DFT results

orthorhombic SrCuO2 | r²SCAN (remark: without LO-TO splitting) | top optical phonon 578 cm-1; vs lab value: highest zone-centre phonon 580 cm⁻¹ (single crystal, polarized far-infrared reflectivity fit)